First-principles data

Formula	Space group	System	Method	Remark	Result	experiment
BiMn2O5	Pbam	-	DFT (PBE)	-	calculated band gap 0.89 eV	band gap = 1.2 eV (approximate value)
B20 RuGe	P213	-	PET-MAD (a learned potential that was trained on r2SCAN), at its own relaxed structure and not DFT's	-	formation energy -0.26 eV per atom	-
pyrite-type OsS2	Pa-3	-	r2SCAN meta-GGA	-	calculated band gap 0.17 eV	optical gap = 2.0 eV (300 K, direct)
ScF3	Pm-3m	-	r2SCANh	-	elastic constant C33 263 GPa; elastic constant C44 19.1 GPa; elastic constant C66 19.1 GPa	-
NaV2O5	Pmmn	-	BLYP	of the electrons alone, at long wavelengths	refractive index 2.60; birefringence 1.40	-
stibnite Sb2S3	Pnma	-	vdW-DF-cx	-	longitudinal speed of sound 3.53 km/s; transverse speed of sound 2.02 km/s; Debye temperature 226 K	Debye temperature = 310 K (orthorhombic)
chalcopyrite AgFeSe2	-	-	r2SCAN meta-GGA	-	calculated least direct gap 0.95 eV	-
SbAs	R3m	-	DFT-LDA	-	formation energy -0.01 eV per atom	-
Co2Al5	P63/mmc	-	r2SCAN+D4	-	longitudinal speed of sound 7.78 km/s; transverse speed of sound 4.66 km/s; Debye temperature 646 K	Debye temperature = 601 K (single crystal, calorimetric, relaxation calorimetry)
Zn2PN3	Cmc21	on the r2SCAN structure	r2SCAN0	-	calculated least direct gap 6.00 eV	-
orthorhombic LiCuVO4	-	-	revPBE+D3	-	electronic permittivity 6.94	-
rock-salt VO	-	-	optB88-vdW	-	formation energy -1.96 eV per atom	formation enthalpy = -100 kcal/mol (298 K)
orthorhombic Sb2Se3	Pnma	on the r2SCAN+rVV10 structure	HSE06 hybrid DFT	-	calculated least direct gap 1.44 eV	smallest direct gap = 1.17 eV (orthorhombic, 298 K)
perovskite KZnF3	Pm-3m	-	DFT (PBEsol)	-	electronic permittivity 2.43	electronic permittivity = 2.34 (cubic perovskite)
Th2Se5	Pbcn	-	r2SCANh	-	formation energy -1.83 eV per atom	-
CaMn2O4 marokite	-	-	SCAN	-	volume 10.8 Å³ per atom	volume = 10.89 Å³/atom (293 K, diffraction)
Ba2ZnSi2O7	C2/c	-	RPBE	-	electronic permittivity 3.08	-
rutile MgF2	-	-	revPBE+D3	-	lattice constant a 4.677 Å; lattice constant c 3.094 Å	a = 4.623, c = 3.052 Å (tetragonal, 298 K)
strontianite (SrCO3)	Pnma	-	r2SCANh	-	calculated band gap 6.15 eV	-
TeI4	I41/amd	-	BEEF-vdW	-	formation energy -0.13 eV per atom	TeI4 (phase not stated): formation enthalpy = -42 kJ/mol (298 K, e.m.f. of galvanic cells)
Be4B	P4/nmm	-	DFT-LDA	-	elastic constant C33 335 GPa; elastic constant C44 184 GPa; elastic constant C66 114 GPa	-
GaAs	-	-	r2SCAN+D4	-	longitudinal speed of sound 5.11 km/s; transverse speed of sound 3.01 km/s; Debye temperature 349 K	longitudinal speed of sound = 5.2 km/s (293 K), transverse speed of sound = 3.35 km/s (300 K), Debye temperature = 344 K (zincblende, 300 K)
C14 HfMn2	P63/mmc	-	r2SCAN meta-GGA	-	cohesive energy 4.46 eV per atom	-
sphene (CaTiSiO5)	C2/c	-	r2SCAN0	-	calculated band gap 5.87 eV	-